Computed values

FeSbO₄ (I4₁md, tetragonal) (spins ferromagnetic) was studied in HSEsol, where its magnetic moment per atom equals 0.50 μB per atom.
Within HSE06, Na₂CoF₂Cl₂ (C2/m, monoclinic) (spins parallel) is found to have a magnetic moment per atom of 0.43 μB per atom.
ZrFe₂In (P4/mmm, tetragonal) was studied in HSE06, where its magnetic moment per atom equals 0.91 μB per atom.
H6NiO3F3 (R3m) was studied in r²SCAN, where its magnetic moment per atom equals 0.08 μB per atom.
Rb₃CrO₈ (I4̄2m, tetragonal) was studied in RS-DDH, where its magnetic moment per atom equals 0.08 μB per atom.
Within r²SCAN, CoPd₃In₂ (Cm, monoclinic) is found to have a magnetic moment per atom of 0.29 μB per atom.
Within r2SCAN-L, Re₄Fe₂PtCo₃ (P4mm, tetragonal) is found to have a magnetic moment per atom of 0.87 μB per atom.
Within HSE06, K₂PuCl₆ (P3̄m1, trigonal) is found to have a magnetic moment per atom of 0.44 μB per atom.
Within LDA, CrRhNi₂ (F222, orthorhombic) (-2.4% biaxial strain in the (001) plane) is found to have a magnetic moment per atom of 0.00 μB per atom.
MnTi₂Se₄ (C2/m, monoclinic) (spins parallel) was studied in WC, where its magnetic moment per atom equals 0.48 μB per atom.
Within WC, Zr₂FeCo₂ (Immm, orthorhombic) is found to have a magnetic moment per atom of 0.54 μB per atom.
CuAl₂O₄ spinel (-1% uniaxial strain along [111]) was studied in HSE06, where its magnetic moment per atom equals 0.14 μB per atom.
Mn3Cr5Fe3Si5 (R3m) (+3% biaxial strain in the (0001) plane, other dimensions held) was studied in r2SCAN+rVV10 (remark: doubtful), where its magnetic moment per atom equals 1.43 μB per atom.
Within rMS-RPBEl, CuV₂O₆ (P1̄, triclinic) (-1.6% biaxial strain in the (001) plane) is found to have a magnetic moment per atom of 0.11 μB per atom.
Within r²SCAN, Ti6CoZn (I4/mmm) is found to have a magnetic moment per atom of 0.13 μB per atom.
Within SOGGA, tetragonal ZnV₂O₄ (+3% biaxial strain in the (001) plane, other dimensions held) is found to have a magnetic moment per atom of 0.00 μB per atom.
Nb4V4Ru4Al3Ga (P-43m) (on the lattice of Nb4Mn4Ru4Al3Ga) was studied in HSE06, where its magnetic moment per atom equals 0.75 μB per atom.
Within v2-sregTM, MnPt₄Co₅ (P4/m, tetragonal) is found to have a magnetic moment per atom of 1.33 μB per atom.
MgV₅O₁₂ (C2, monoclinic) (+1% uniaxial strain along [100]) was studied in HSE12s, where its magnetic moment per atom equals 0.17 μB per atom.
Within LDA, Co4RuNi (P-6m2) is found to have a magnetic moment per atom of 1.11 μB per atom.
AgInVF₆ (F4̄3m, cubic) was studied in r²SCAN, where its magnetic moment per atom equals 0.11 μB per atom.
Within vdW-DF2, RhCoPtAl (Pmmm, orthorhombic) (spins parallel) (remark: doubtful: it relaxed to a cell whose proportions differ from the given one's by over 8%) is found to have a magnetic moment per atom of 0.59 μB per atom.
Within WC, CoNi₂Pd (P4/mmm, tetragonal) (-2% biaxial strain in the (001) plane) is found to have a magnetic moment per atom of 0.82 μB per atom.
Within PBEsol, UCu₂Si₂ (P4/nmm, tetragonal) is found to have a magnetic moment per atom of 0.43 μB per atom. In experiments on UCu2Si2 (I4/mmm), the saturation moment per atom is 0.31 μB (single crystal, 4.2 K, magnetisation).
Ba₂SrRuO₆ (R3̄, rhombohedral) was studied in PBEsol, where its magnetic moment per atom equals 0.20 μB per atom.
Within r²SCAN, CoNi₄Ag₃ (P4mm, tetragonal) is found to have a magnetic moment per atom of 0.55 μB per atom.
Sr₃MnFeO₇ (Cmmm, orthorhombic) was studied in HSE06, where its magnetic moment per atom equals 0.58 μB per atom.
FeCo₄Sn₅ (P4/mmm, tetragonal) was studied in PBEsol, where its magnetic moment per atom equals 0.37 μB per atom.
BaCoO₂H (P4/mmm, tetragonal) was studied in WC, where its magnetic moment per atom equals 0.41 μB per atom.
Cr₇Ga (I4/mmm, tetragonal) was studied in SOGGA (remark: doubtful), where its magnetic moment per atom equals 0.30 μB per atom.
NiB2SiO6 (R-3) was studied in TPSS, where its magnetic moment per atom equals 0.20 μB per atom.
Co6NiPd (Pm) (Pm order with 67% unlike pairs) was studied in HSE06, where its magnetic moment per atom equals 1.54 μB per atom.